Computed values

Task: estimate the optB88-vdW result for a sulfur-on-phosphorus substitution (site 2 of 2) in monoclinic Al6P2As3Sb (space group Pm) (1 out of 8).
Answer: computed widest band gap in the vicinity of the Fermi level 0.814 eV and computed energy gap between occupied and unoccupied states 0.000 eV

Q: What does DSH give for a nickel-on-iron substitution in orthorhombic RbFeS2 (space group Immm) (1 out of 8) (remark: doubtful)?
A: The computed widest band gap in the vicinity of the Fermi level is 1.996 eV.

Q: What does HISS give for an yttrium-on-calcium substitution in PbFCl-type CaHCl (space group P4/nmm) (1 out of 8)?
A: The computed widest band gap in the vicinity of the Fermi level is 4.467 eV, the computed energy gap between occupied and unoccupied states is 0.862 eV, the M_tot per cell is 1 μB and the largest atomic spin magnetic moment is 0.262 μB.

Q: What does DFT-HSE06 give for monoclinic LuVO4 (space group C2/c)?
A: The computed widest band gap in the vicinity of the Fermi level is 4.331 eV and the computed energy gap between occupied and unoccupied states is 4.331 eV.
In the lab, LuVO4 (I41/amd) shows a band gap of 3.87 eV (luminescence excitation spectra).

Q: What does HSE06+D3(BJ) give for a tellurium-on-tungsten substitution in 2H-WS2 (1 out of 8)?
A: The computed widest band gap in the vicinity of the Fermi level is 0.439 eV and the computed energy gap between occupied and unoccupied states is 0.127 eV.
In the lab, undoped WS2 (2H, P63/mmc) shows a band gap of 1.3 eV (bulk).

Q: What does DFT-r2SCAN give for a gallium-on-aluminum substitution (site 2 of 7) in rhombohedral InAl7As8 (space group R3m) (1 out of 21)?
A: The computed widest band gap in the vicinity of the Fermi level is 1.261 eV and the computed energy gap between occupied and unoccupied states is 1.261 eV.

Q: What does DD-PBE0 give for monoclinic LiBa2GaS4 (space group P2_1/m)?
A: The computed widest band gap in the vicinity of the Fermi level is 3.599 eV and the computed energy gap between occupied and unoccupied states is 3.599 eV.
Measurements on LiBa2GaS4 (P21/m) find a band gap of 3.54 eV (diffuse reflectance).

Task: estimate the DFT-HSE06 result for a tellurium-on-iodine substitution (site 4 of 4) in monoclinic CsFeI4 (space group P2_1/c) (1 out of 16) (remark: not the ground state).
Answer: computed widest band gap in the vicinity of the Fermi level 0.920 eV, computed energy gap between occupied and unoccupied states 0.920 eV, M_tot per cell 19 μB and largest atomic spin magnetic moment 3.846 μB

Task: estimate the DFT-HSE06 result for trigonal LuH3 (space group P-3c1).
Answer: computed widest band gap in the vicinity of the Fermi level 0.201 eV and computed energy gap between occupied and unoccupied states 0.201 eV

Task: estimate the PBE0 result for tetragonal Sn6SiO8 (space group I-4m2).
Answer: computed widest band gap in the vicinity of the Fermi level 2.872 eV and computed energy gap between occupied and unoccupied states 2.872 eV

Q: What does DFT-HSE06 give for a copper-on-lithium substitution (site 2 of 2) in hexagonal LiO (25% Cu-doped)?
A: The computed widest band gap in the vicinity of the Fermi level is 2.559 eV, the computed energy gap between occupied and unoccupied states is 0.807 eV, the M_tot per cell is 2 μB and the largest atomic spin magnetic moment is 0.837 μB.
As measured, undoped LiO (P63/mmc) has an optical gap of 3.0 eV (powder, 295 K, UV/Vis diffuse reflectance).

Q: What does EV93 give for an oxygen-on-chlorine substitution (site 1 of 3) in monoclinic CsCaMnCl6 (space group C2) (1 out of 18) (remark: doubtful)?
A: The computed widest band gap in the vicinity of the Fermi level is 0.738 eV.

Q: What does r2SCAN+D3(BJ) give for a lithium-on-indium substitution (site 1 of 2) in rhombohedral InSe (25% Li-doped)?
A: The computed widest band gap in the vicinity of the Fermi level is 1.003 eV and the computed energy gap between occupied and unoccupied states is 1.003 eV.
As measured, undoped InSe (γ, R3m) has a band gap of 1.25 eV (single crystal, 298 K, PL peak energy, exfoliated multilayer flake about 20 nm thick, photoluminescence).

Task: estimate the GW (G₀W₀@r2SCAN) result for a zinc-on-cadmium substitution in chalcopyrite CdGeAs2 (1 out of 10).
Answer: computed widest band gap in the vicinity of the Fermi level 0.407 eV and computed energy gap between occupied and unoccupied states 0.407 eV
In the lab, undoped CdGeAs2 (chalcopyrite, I-42d) shows a band gap of 0.55 eV.

Task: estimate the DFT-PBEsol result for a selenium-on-oxygen substitution (site 1 of 2) in rhombohedral CdTlN3O6 (space group R3) (16.7% Se-doped).
Answer: computed widest band gap in the vicinity of the Fermi level 0.851 eV and computed energy gap between occupied and unoccupied states 0.851 eV

Q: What does DD-r2SCANH give for a tellurium-on-selenium substitution (site 2 of 6) in monoclinic Cd4SiSe6 (space group Cc) (1 out of 24)?
A: The computed widest band gap in the vicinity of the Fermi level is 1.885 eV and the computed energy gap between occupied and unoccupied states is 1.885 eV.
As measured, undoped Cd4SiSe6 (Cc) has a band gap of 1.74 eV (single crystal, direct, photocurrent quantum yield spectra).

Q: What does DFT-HSE06 give for Tl substituting for In (site 2 of 2) in Gd3InO6 (space group R-3) (1 in 4)?
A: The computed widest band gap in the vicinity of the Fermi level is 4.248 eV, the computed energy gap between occupied and unoccupied states is 4.248 eV, the M_tot per cell is 84 μB and the largest atomic spin magnetic moment is 6.927 μB.

Q: What does SG4 give for rhombohedral LiScC2O6 (space group R-3)?
A: The computed widest band gap in the vicinity of the Fermi level is 3.926 eV and the computed energy gap between occupied and unoccupied states is 3.926 eV.

Task: estimate the DFT-r2SCAN result for a neutral oxygen monovacancy (site 2 of 4) in monoclinic KLuW2O8 (cell size N_atoms = 24).
Answer: computed widest band gap in the vicinity of the Fermi level 2.261 eV and computed energy gap between occupied and unoccupied states 0.713 eV

Q: What does r2SCANh give for sinoite (Si2N2O)?
A: The computed widest band gap in the vicinity of the Fermi level is 6.438 eV and the computed energy gap between occupied and unoccupied states is 6.438 eV.

Task: estimate the DFT-HSE06 result for P substituting for N in InBN2 (space group I-42d) (1 in 16).
Answer: computed widest band gap in the vicinity of the Fermi level 2.312 eV and computed energy gap between occupied and unoccupied states 2.312 eV

Task: estimate the DFT-HSE06 result for trigonal TiMoSTe3 (space group P3m1) (remark: doubtful).
Answer: computed widest band gap in the vicinity of the Fermi level 0.444 eV and computed energy gap between occupied and unoccupied states 0.444 eV

Task: estimate the HSE12 result for a zirconium-on-molybdenum substitution in orthorhombic MoO3 (12.5% Zr-doped) (remark: doubtful).
Answer: computed widest band gap in the vicinity of the Fermi level 1.902 eV
As measured, undoped MoO3 (Pnma) has a band gap of 2.9 eV (crystalline).

Task: estimate the DFT (LDA) result for a selenium-on-bromine substitution (site 2 of 2) in rhombohedral RbK2SbBr6 (space group R3) (1 out of 18).
Answer: computed widest band gap in the vicinity of the Fermi level 2.463 eV and computed energy gap between occupied and unoccupied states 0.130 eV